crystal	symmetry	system	functional	mean atomic volume [Å3/atom]	observed
orthorhombic CaCO3 (calcium carbonate)	Pnma	+2.4% isotropic strain within the (001) plane	r2SCAN	12.6	unstrained CaCO3 (Pnma): volume 11.35 Å³/atom (diffraction)
orthorhombic La2Ag3Cu3Al4	Amm2	-	PBE	18.9	-
rhombohedral Zn3S2Se	R3	-	PBEsol	20.3	-
AlCu	P-6m2	+1% uniaxial strain along [1-100]	AM05	13.3	unstrained AlCu (C2/m): volume 14.03 Å³/atom (diffraction)
trigonal Al3NPAs	P3m1	-	LDA	17.1	-
tetragonal HfSn3Se8	I-42m	-	r2SCAN	25.8	-
cubic Cs2SnI6 (cesium hexaiodostannate(IV))	Fm-3m	under uniaxial strain of +2% in the [111] direction	WC	41.3	unstrained Cs2SnI6 (Fm-3m): volume 43.67 Å³/atom (293 K, diffraction)
tetragonal BaFeCoAs2	I-4m2	-	PBE	19.8	-
HfTi3O8	C2/m	+2% biaxial strain in the (100) plane	GFN1-xTB (tight binding)	9.9	-
orthorhombic ordered Mg0.5Zn0.5O	Pmn2_1	+1% isotropic strain within the (001) plane	rigid-ion Morse (force field)	11.9	-
rock-salt rubidium fluoride	Fm-3m	-	PBE	23.7	volume 22.43 Å³/atom (diffraction)
monoclinic TiWNi4	C2/m	-1% isotropic strain within the (010) plane	MACE-MPA-0 (machine-learned potential)	12.4	-
LiHg3O2	R-3m	-	PBEsol	19.3	-
orthorhombic AgGaTe2 (silver gallium ditelluride)	Ama2	-	PET-OMat-S (machine-learned potential)	32.1	AgGaTe2 (I-42d): volume 29.51 Å³/atom (diffraction)
hexagonal HfRhSn	P-62m	-	r2SCAN	18.8	-
orthorhombic Ag3CuSn2	Immm	-	PBEsol	18.8	-